Sc2InAlN4 in P3m1 was studied in r2SCAN meta-GGA, where its E_form equals -1.32 eV atom⁻¹.

RuPt3 in Pmmm was studied in r2SCAN meta-GGA, where its E_form equals 0.01 eV atom⁻¹.

Within DFT (PBEsol), tetragonal Al2CuNb in P4/mmm is found to have a DOS near E_F (about ±0.2 eV) of 0.279 states/eV per atom, a mean magnitude of the group velocity on the Fermi surface of 5.745 10⁵ m/s, a Voigt–Reuss–Hill shear modulus of 91.89 GPa, a Hill-averaged Young's modulus of 228.2 GPa, an elastic modulus C11 of 248.5 GPa and an elastic modulus C12 of 97.89 GPa.

Within DFT (PBEsol), SnSi3 in Cmcm (-2.25% biaxial strain in the (100) plane, other dimensions held) is found to have an avg. NN distance r_NN of 2.390 Å, a shortest center-to-vertex distance in the Si coordination polyhedron of 2.336 Å and a longest Si bond length in the first coordination shell of 2.497 Å.

Within PET-MAD-S 1.6 (machine-learned potential), tetragonal Co3IrNb4 in I4/mmm (uniaxial strain ε = -4.5% along [110]) is found to have an atomic volume of 14.4 Å3/atom.

Within HSE06 hybrid DFT, Na4BrCl3 in Amm2 (on the lattice of Ag4BrCl3) is found to have a calculated electronic band gap of 5.83 eV.

Within DFT-LDA, tetragonal AgBeO4V in I-4 is found to have a bulk modulus B_0 of 90 GPa.

Within r2SCAN meta-GGA, Ca2NiPtGa in Imm2 (at 4.5 GPa) is found to have an atomic volume of 19.1 Å3/atom.

Experimentally, unstrained Mo3Si (Pm-3n) has a band gap of 0 eV (a metal, no gap). Within HSE06 hybrid DFT, A15 trimolybdenum silicide (in the unit cell of Ti3Si) is found to have a calculated electronic band gap of 0.00 eV.

Experimentally, FePd3 (Pm-3m) at ambient pressure has a saturation moment per atom of 1.147 μB (experimental moment per unit cell). L12 FePd3 in Pm-3m (at 5 gigapascals) was studied in DFT (PBEsol), where its magnetic moment per atom equals 1.08 Bohr magnetons per atom.

Within r2SCAN meta-GGA, hexagonal AsK4Na2Sb in P-6m2 is found to have a harmonic average of the effective mass of holes over crystal directions of 0.723 m0.

Within HSE06 hybrid DFT, hexagonal Ir6NbW in P-6m2 is found to have an E_form of -0.61 eV atom⁻¹.

rhombohedral Cu3Se2 in R32 was studied in HSE06 hybrid DFT, where its DOS near E_F (about ±0.2 eV) equals 0.662 states/eV per atom.

orthorhombic BCNb2 in Amm2 was studied in HSE06 hybrid DFT, where its frequency of the lowest Γ-point optical mode (negative values denote imaginary frequencies) equals 138.0 cm^-1.

Within DFT (PBEsol), triclinic AuV2 in P-1 is found to have an atomic volume of 14.3 Å3/atom.

Within r2SCAN meta-GGA, SrMgIn2 in Fm-3m is found to have an a of 7.613 Å, a density of 5.141 g/cm^3 and an avg. NN distance r_NN of 3.297 Å.